DFT results

Q: What does SevenNet-0 (machine-learned potential) give for HgMn3Te4 (P-43m) (at 2 GPa)?
A: The mean atomic volume is 31.8 Å3/atom.

Task: estimate the BLYP result for wurtzite InSb (P63mc).
Answer: mean atomic volume 39.2 Å3/atom
Experimentally, InSb (F-43m) has a volume of 34.12 Å³/atom (diffraction).

Task: estimate the PET-OMat-S+D3(BJ) (machine-learned potential) result for Cd2AsCl (R3m).
Answer: mean atomic volume 29.3 Å3/atom

Q: What does MACE-MPA-0 (machine-learned potential) give for Li2TeO3 (Cc)?
A: The mean atomic volume is 13.0 Å3/atom.
When Li2TeO3 (C2/m) is measured, the volume is 27.53 Å³/atom (diffraction).

Q: What does PET-MAD-S 1.6 (machine-learned potential) give for Zn2SeTe (P3m1)?
A: The mean atomic volume is 25.6 Å3/atom.

Q: What does MACE-MPA-0 (machine-learned potential) give for ZrHfO4 (I-42m)?
A: The mean atomic volume is 11.5 Å3/atom.

Q: What does MACE-MPA-0 (machine-learned potential) give for Fe2PtNi (P2/m)?
A: The mean atomic volume is 12.9 Å3/atom.

Q: What does PET-MAD-S 1.6+D3(BJ) (machine-learned potential) give for Hg2Cd2SeTe3 (R3m)?
A: The mean atomic volume is 33.2 Å3/atom.